| compound | space group | system | theory | calculated band gap [eV] | experiment |
|---|---|---|---|---|---|
| CdAs2 | I4122 | -0.8% uniaxial strain along [110] | GLLB-SC | 0.47 | unstrained CdAs2 (tetragonal, I4122): band gap 1.0 eV |
| PtPd₂Ta | No. 123 | in the VPd₂Pt lattice | MS-B86bl | 0.00 | - |
| Al₂AuPt₃Y₂ | No. 156 | in the Y₂Pt₃NiAl₂ lattice | DFT-PBEsol | 0.00 | - |
| In₂Al₂PAsSb₂ | No. 8 | uniaxial strain ∥ [100]: -0.5% | hybrid DFT (HSE06) | 0.43 | - |
| SnPb₂MgSe₄ | No. 12 | at 3 GPa | hybrid DFT (HSE06) | 0.54 | - |
| TiYC | No. 129 | in the YTiO lattice | hybrid DFT (HSE06) | 0.00 | - |
| CdZn3S4 | R3m | - | hybrid DFT (HSE06) | 2.69 | Cd0.25Zn0.75S (alloy, P63mc): band gap 3.2 eV (film, optical absorption) |
| Zn₃HgSTe₃ | No. 156 | ε_biax = +2.4% in the (101̄0) plane | MS2 | 0.00 | - |
| GaIn₃Mg₄ | No. 123 | - | DFT-PBEsol | 0.00 | - |
| Heusler Co₂TiGe | - | ε_biax = +2% in the (110) plane | DFT (r2SCAN) | 0.00 | - |
| NaPVO₄ | No. 82 | in the NaBVO₄ lattice | DFT-PBEsol | 0.00 | - |
| stannite CdAg₂GeSe₄ | - | - | HISS | 1.23 | - |
| HfCu₂S₃ | No. 12 | - | hybrid DFT (HSE06) | 1.73 | - |
| W₂VNb | No. 123 | - | HSE12 | 0.00 | - |
| TiTaGe | No. 189 | in the ZrTiGe lattice | DFT-PBEsol | 0.00 | - |
| Ga₂MnS₄ | No. 82 | ε_biax = -3% in the (001) plane | hybrid DFT (HSE06) | 3.18 | unstrained Ga2MnS4 (I-4): band gap 3.75 eV (single crystal, along c, spectroscopic ellipsometry) |